Computed values

We ran SevenNet-l3i5+D3(BJ) (machine-learned potential) on Rb₂NaNbO₄ [I4̄2m] and found that its lowest optical phonon frequency at Γ (imaginary shown as negative) is 62.19 cm⁻¹.
We ran HSE on ScTa₂Ru₃ [P4/mmm] and found that its ΔE_f is -0.72 eV/atom.
As measured, CdCN2 (R-3m) has a volume of 13.10 Å³/atom (diffraction). When CdCN2 [R-3m] is calculated with GGA-PBEsol, the average volume per atom is 13.1 Å³ per atom.
When TiAs₂O₆F₂ [P3̄] is calculated with HSE06+D3, the calculated lowest direct band-gap energy E_dir is 5.098 eV.
We ran rev-vdW-DF2 on TiVGe [Ima2] (remark: doubtful: it includes the strain energy of another functional's geometry) and found that its ΔE_f is -0.30 eV/atom.
We ran WC on Cd₈Al [I4/mmm] and found that its electronic density of states near the Fermi level (within about 0.2 eV) is 0.336 states/eV per atom.
We ran r²SCAN on Cs₂ScAlTe₄ [C2] (under biaxial strain of +3% in the (001) plane) and found that its E(ε) − E(0) is 4.771 meV per atom and its mean in-plane stress σ_∥ (positive = tensile) is 0.535 GPa.
When Bi3SbO8 [P-1] is calculated with r²SCAN, the total (electronic + ionic) dielectric constant is 22.8.
When TlBiF₄ [R3̄m] is calculated with r²SCAN (remark: without LO-TO splitting), the ω_max(Γ) is 414 cm⁻¹.
When Mo₂CoB₂ [Immm] (under biaxial strain of +1% in the (001) plane) is calculated with r²SCAN, the lowest optical phonon frequency at Γ (imaginary shown as negative) is 212.7 cm⁻¹.
When BaHgGa₂Al [I4̄m2] is calculated with HSE, the lowest optical phonon frequency at Γ (imaginary shown as negative) is 55.91 cm⁻¹.
When Pt₂B [P4/mmm] is calculated with r²SCAN, the average volume per atom is 13.0 Å³ per atom.
When ordered Sn₀.₄Ge₀.₃Si₀.₃ [R3m] is calculated with r²SCAN, the average volume per atom is 26.6 Å³ per atom.
We ran GGA-PBEsol on LaRhNiGa2 [I-4m2] and found that its ΔE_f is -0.65 eV/atom.
When Au₃AgZn₂ [P4/mmm] (with the lattice vectors of Au₃AgCu₂) is calculated with HSE (remark: without LO-TO splitting), the ω_max(Γ) is 180 cm⁻¹.
When Ru₃Ga [Fm3̄m] is calculated with LDA, the average volume per atom is 13.4 Å³ per atom.
We ran rMS-RPBEl on A15 trivanadium silicide ([111] axis strained by +1.6%, remaining dimensions unchanged) and found that its electronic density of states near the Fermi level (within about 0.2 eV) is 1.402 states/eV per atom, its E(ε) − E(0) is 0.148 meV per atom and its axial stress under uniaxial loading (tensile positive) is 2.526 GPa.
When Sn₂HfSiO₈ [Imm2] is calculated with LDA (remark: doubtful: it includes the strain energy of another functional's geometry), the ΔE_f is -2.64 eV/atom.
When GaAlNSb [R3m] is calculated with PET-OMAD-S (machine-learned potential) (remark: without LO-TO splitting), the ω_max(Γ) is 681 cm⁻¹.
We ran HSE06+D3 on Y₂H₂TeSe₃ [Pm] and found that its ⟨d_NN⟩ for Se is 1.948 Å and its ⟨d_NN⟩ for Te is 2.935 Å.
We ran r2SCAN+rVV10 on ordered W₀.₅Mo₀.₅SeS [P1] and found that its ΔE_f is -0.86 eV/atom.
When Sr₄ZnTl [P4/mmm] is calculated with HSE, the calculated energy gap is 0.00 eV.
When Ca₂ZnPAs [Cmc2₁] is calculated with MACE-MPA-0 (machine-learned potential), the Voigt–Reuss–Hill shear modulus is 29.41 GPa, the VRH Young's modulus is 74.15 GPa, the highest Γ-point phonon frequency of the simulation cell is 264.7 cm⁻¹, the Hill-averaged Poisson ratio is 0.261, the polycrystalline longitudinal sound velocity is 5.017 km/s and the aggregate shear-wave velocity V_S is 2.855 km/s.
We ran PBEsol+D3(BJ) on La₃Au₃Bi₂SbH₃ [R3] and found that its calculated lowest direct band-gap energy E_dir is 0.629 eV.
We ran evGW0@r2SCAN on Hf₃PtS₇Te [R3m] and found that its calculated lowest direct band-gap energy E_dir is 1.577 eV.
We ran HSEsol on Ti₃MoCuNi [I4/mmm] and found that its average volume per atom is 14.1 Å³ per atom.
We ran PET-OMAD-S (machine-learned potential) on LuCuGe [P6₃mc] and found that its average volume per atom is 17.3 Å³ per atom.
We ran LDA on ordered SrZnGe₀.₅Sn₀.₅ [P6̄m2] (with the lattice vectors of Ba₂Zn₂GeSn) (remark: doubtful) and found that its electronic density of states near the Fermi level (within about 0.2 eV) is 0.292 states/eV per atom.
When Ta₂V₂AlSn [C2/m] is calculated with OFR2, the average volume per atom is 16.1 Å³ per atom.
When Y₂Rh₃Zn [R3̄m] is calculated with r²SCAN, the ρλ along the c-axis is 11.37 10⁻¹⁶ Ω m².
We ran LDA on Cu₂ZnHfSe₄ [I4̄] and found that its ΔE_f is -0.57 eV/atom.
When Sr2Al3Zn [R-3m] is calculated with MACE-MPA-0 (machine-learned potential), the elastic stiffness constant C44 is 29.92 GPa, the Hill-averaged Poisson ratio is 0.205, the polycrystalline longitudinal sound velocity is 4.666 km/s, the aggregate shear-wave velocity V_S is 2.841 km/s and the Debye temperature (elastic) is 327.6 K.